Compound, Symmetry, Theory, Formation energy [eV per atom], lab value
MnPtNi2, Pmm2, SevenNet-0 (machine-learned potential), -0.1, -
trigonal LiSbS2, P3m1, PBEsol, -0.6, -
tetragonal SrSbNO2, I4/mcm, MACE-MPA-0 (machine-learned potential), -1.4, -
alpha-PbCsI3, Pm-3m, r²SCAN+D3(BJ), -1.4, PbCsI3 (Pnma): formation enthalpy -538.9 kJ/mol (solution calorimetry in DMSO)